Calculated properties

FePb2 in P42/mnm | DFT (PBE) (remark: doubtful) | ΔHf: 0.40 eV/atom
LaOCl in P4/nmm | PBE+D3 | ΔHf: -3.31 eV/atom [lab value: formation enthalpy -993.7 kJ/mol, or -3.433 eV/atom (powder, 298 K)]
AlCu₃ in Pmmn | SevenNet-0 (machine-learned potential) | ΔHf: -0.20 eV/atom [lab value: AlCu3 (phase not stated): formation enthalpy -16.8 kcal/mol (298 K)]
Ni3ZnN in Pm-3m | DFT (PBEsol) (remark: doubtful: it includes the strain energy of another functional's geometry) | ΔHf: -0.19 eV/atom